First-principles data

MACE-MPA-0 (machine-learned potential) predicts that SnCuTe2 (space group R-3m) has a volume per atom of 25.9 A^3/atom.

rSCAN predicts that ZnIr2Zr (space group Fm-3m) has a volume per atom of 15.6 A^3/atom.

PET-OMAD-S (machine-learned potential) gives MoHf2SiC4 (space group P3m1) (ε_[1-100] = +2.25%, uniaxial) a volume per atom of 13.6 A^3/atom.

PET-OMat-S (machine-learned potential) gives AuFeSr2P2 (space group P-6m2) (remark: not the ground state) a volume per atom of 22.6 A^3/atom.

BEEF-vdW predicts that V2Te (space group P4/nmm) has a volume per atom of 18.8 A^3/atom.

PET-OMat-S (machine-learned potential) predicts that Nb2MoZn (space group P4/mmm) (-0.75% uniaxial strain along [110]) has a volume per atom of 16.7 A^3/atom.

LAK gives Hf2GeAs3 (space group P-4m2) a volume per atom of 19.1 A^3/atom.

B1WC predicts that ZrCdSeO6 (space group P312) has a volume per atom of 12.2 A^3/atom.

Experimentally, TiAg (P4/mmm) has a volume of 17.17 Å³/atom (diffraction). HSE06 predicts that B11 TiAg (space group P4/nmm) has a volume per atom of 17.3 A^3/atom.

r2SCAN predicts that GaNiTi4C2 (space group P-6m2) has a volume per atom of 12.9 A^3/atom.

r2SCAN gives SrNi2Si2N (space group I4/mmm) (+3% uniaxial strain along [100]) a volume per atom of 14.6 A^3/atom.

PBEsol predicts that BiAlBa2O6 (space group Fm-3m) has a volume per atom of 13.3 A^3/atom.